compound  symmetry  case  experiment  functional  remark  result
monoclinic Cd5Zn2Se7  Cm  S dopant on a Se site (S_Se) (site 1 of 7), 1 in 21  -  r2SCAN+D3(BJ)  doubtful: it includes the strain energy of another functional's geometry  energy of substitution -0.26 eV
hexagonal Sr2PdCuAs2  P-6m2  -  -  HSEsol  -  computed E_gap 0.00 eV
tetragonal ordered Mg0.5Zn2.5Hf2(110) surface  P4/mmm  9.1 Å film  -  optPBE-vdW  -  vacuum work function 4.26 eV
tetragonal ScIrAu2  P4/mmm  neutral antisite Ir on the Au sublattice (Ir_Au), 32-atom cell, from the pure elements  -  r2SCAN+SOC  doubtful: it includes the strain energy of another functional's geometry  energy of formation 0.00 eV
monoclinic YHOS(010) surface  P2_1/m  7.7 Å film  -  r2SCAN+D3(BJ)-ATM  -  electron affinity χ 1.96 eV
CdZn5O6  Pm  Al substituting for Zn (site 4 of 5), 1 in 10  -  r2SCAN meta-GGA  -  energy of substitution -3.24 eV
tetragonal Rh8Cu(110) surface  I4/mmm  22.6 Å film  -  SevenNet-l3i5 (machine-learned potential)  -  E_surf 1.96 J/m^2
GeI2  P63mc  -  GeI2 (P-6m2): volume = 32.94 Å³/atom (diffraction)  rev-vdW-DF2  -  cell volume per atom 37.3 Å³ per atom
tetragonal MnAu4Ag(101) surface  P4/mmm  12.5 Å film  -  HSE06 hybrid DFT  not the ground state  near-Fermi-level density of states (DOS, window half-width ≈ 0.2 eV) 0.249 states/eV per atom; largest local magnetic moment (spin contribution) 4.522 μB
monoclinic Ni3Ge2  P2/c  As dopant on a Ge site (As_Ge) (6-fold site), 1 in 12  -  DFT-LDA  doubtful: it includes the strain energy of another functional's geometry  energy of substitution 0.30 eV
rhombohedral Ta3TiVC5  R3m  neutral missing C atom (Va_C) (site 3 of 5), 40-atom cell  -  r2SCAN meta-GGA  -  average outward relaxation of the first-neighbor shell around the defect 0.063 Å; largest displacement magnitude among host-lattice atoms 0.114 Å
HfTaNb2S8  C2/m  sheet, 1 layer  -  rev-vdW-DF2  doubtful: it includes the strain energy of another functional's geometry  E_form -1.28 eV/atom